Computed values

Formula & Space group & Case & experimental value & Theory & Remark & Result \\
\hline
LiInTe$_2$ (lithium indium telluride) & P$\bar{4}$m2 & - & LiInTe2 (chalcopyrite, I-42d): band gap = 1.46 eV & GGA-PBE & - & calculated bandgap energy 0.8 eV \\
BaFe$_2$Se$_4$ & P6$_3$22 & - & - & GGA-PBEsol & - & ΔE$_f$ -0.6 eV per atom \\
C14 Laves phase ZrFe$_2$ & - & at 4.5 GPa & - & LDA (VWN) & - & calculated bandgap energy 0.0 eV \\
YSc2In2N5 & Imm2 & - & - & GGA-PBEsol & - & lattice constant a 3.279 Å; b lattice parameter 4.648 Å; c-axis length 16.21 Å; volumetric mass density 6.434 g/cm^3; mean nearest-neighbour distance 2.267 Å; shortest center-to-vertex distance in the In coordination polyhedron 2.295 Å \\
AsSb$_3$Se$_3$Te$_3$ & Cm & - & - & PBE+D3(BJ) & - & ΔE$_f$ -0.1 eV per atom \\
Li$_3$Cd & Fm$\bar{3}$m & - & - & DFT-LDA & - & mean atomic volume 17 Å³ per atom \\
RbKAl2Cl8 & Cmmm & - & - & GGA-PBEsol & - & volumetric mass density 2.468 g/cm^3; mean nearest-neighbour distance 2.510 Å; lattice constant a 9.029 Å; b lattice parameter 9.030 Å; c-axis length 7.627 Å; mean first-shell distance ⟨R⟩ for the Cl site 2.326 Å \\
TiW2ZrSi4 & Pmm2 & - & - & DFT-LDA & - & mean atomic volume 15 Å³ per atom \\
C (carbon) & - & 2D form & - & GGA-PBEsol & without LO-TO splitting & highest Γ-point phonon frequency 1590 1/cm \\
Sr2PtO2S2 & Imm2 & -1% uniaxial strain along [001] & - & GGA-PBE & - & longest O–neighbour distance in the first coordination sphere 2.110 Å; average strain perpendicular to the loading direction 0.223 % \\
AgCuNiSn & F$\bar{4}$3m & +1.5% biaxial strain in the (001) plane, other dimensions held & - & PET-MAD-S 1.6 (machine-learned potential) & - & total energy per atom referenced to zero strain 5.376 meV per atom; average of the two in-plane principal stresses (tension taken as positive) 3.726 GPa \\
PbSnSeTe & R3m & - & - & DFT-LDA & without LO-TO splitting & highest Γ-point phonon frequency 128 1/cm \\
Pd$_2$Te$_2$SeS & P3m1 & P3m1 order with 38% unlike pairs & - & PBE+D3(BJ) & - & mean atomic volume 21 Å³ per atom \\
TiOHCl & Pmm2 & - & - & DFT-LDA & doubtful & mean atomic volume 11 Å³ per atom \\
RuCoPtSi$_6$ & Imm2 & -0.75% biaxial strain in the (100) plane & - & DFT-LDA & - & calculated bandgap energy 0.0 eV \\
ZrMoP & P$\bar{6}$2m & -0.8% biaxial strain in the (0001) plane & - & GGA-PBEsol & - & mean atomic volume 15 Å³ per atom \\
WHfSe$_4$ & Pmn2$_1$ & - & - & LAK & doubtful: it includes the strain energy of another functional's geometry & ΔE$_f$ -0.7 eV per atom \\
tetragonal WSi2 & I4/mmm & -0.8% biaxial strain in the (001) plane & unstrained WSi2 (MoSi2 type, I4/mmm): a = 3.212, c = 7.835 Å; unstrained WSi2 (tetragonal, I4/mmm): density = 9.87 g/cm³ (theoretical density) & GGA-PBE & - & lattice constant a 3.203 Å; c-axis length 7.892 Å; volumetric mass density 9.842 g/cm^3; mean nearest-neighbour distance 2.616 Å; shortest center-to-vertex distance in the Si coordination polyhedron 2.616 Å; longest Si–neighbour distance in the first coordination sphere 2.638 Å \\
Pb$_2$Sn$_2$Se$_3$Te$_3$ & Cm & - & - & rVV10 & - & volumetric mass density 6.714 g/cm^3; mean nearest-neighbour distance 2.939 Å; lattice constant a 19.83 Å; b lattice parameter 4.250 Å; c-axis length 7.611 Å; cell angle beta (conventional cell) 101.3 degrees \\
LaAlO3 & P3m1 & - & - & GGA-PBEsol & - & conduction-band effective mass 0.53 mₑ \\
Li2CdSiS4 & I-4 & -2% uniaxial strain along [001] & unstrained Li2CdSiS4 (orthorhombic, Pmn21): density = 2.88 g/cm³ (X-ray density) & GGA-PBE & - & lattice constant a 5.698 Å; c-axis length 10.44 Å; volumetric mass density 2.769 g/cm^3; mean nearest-neighbour distance 2.279 Å; shortest center-to-vertex distance in the S coordination polyhedron 2.148 Å; longest S–neighbour distance in the first coordination sphere 2.547 Å \\
Co3NiSn2 & Amm2 & - & - & GGA-PBEsol & - & electronic DOS in a window of about ±0.2 eV centered on the Fermi energy 1.205 states/eV per atom; spin polarization P close to the Fermi level -54.79 %; max. atomic spin moment m$_s$ 0.924 μB \\
orthorhombic tridymite (SiO2) & C2221 & +2.4% biaxial strain in the (001) plane & unstrained SiO2 (C2221): volume = 15.08 Å³/atom (diffraction) & non-SCC DFTB (tight binding) & - & mean atomic volume 15 Å³ per atom \\
GeSn$_3$S$_5$Se$_3$ & Pm & - & - & r2SCANh & - & calculated direct band gap 1.333 eV \\
ScTaN$_2$F$_2$ & P$\bar{4}$m2 & on the lattice of YTaN2F2 & - & GGA-PBE & - & mean nearest-neighbour distance 2.044 Å; mean Sc-site bond distance (CN = 4) 2.034 Å \\
SnGeSi$_4$O$_{12}$ & C2 & at 8 GPa & - & rigid-ion Morse (force field) & - & mean atomic volume 12 Å³ per atom \\
W2MoS3Se3 & - & sheet, +2.4% uniaxial strain in its plane, at right angles to a shortest lattice vector & - & GFN1-xTB (tight binding) & - & total energy per atom referenced to zero strain 5.129 meV per atom; σ$_{2D}$ (uniaxial, tensile positive) 2.164 N/m \\
Eu$_2$Pd$_2$Ge & Fdd2 & - & - & PBE+U & - & net magnetic moment μ 2.8 μB per atom \\
Al$_4$GaN$_5$ & R3m & +1.6% biaxial strain in the (0001) plane & - & PET-MAD-S 1.6 (machine-learned potential) & - & mean atomic volume 11 Å³ per atom \\
TiW$_2$TaSi$_4$ & Pmm2 & - & - & rVV10 & - & electronic DOS in a window of about ±0.2 eV centered on the Fermi energy 0.445 states/eV per atom \\
rocksalt zirconium nitride & - & - & bulk modulus = 248 GPa & MACE-MPA-0 (machine-learned potential) & - & bulk modulus 250 GPa \\
CoBr$_2$ (cobalt(II) bromide) & - & 2D form & - & GGA-PBEsol & - & E$_{vac}$ − E$_F$ 5.7 eV \\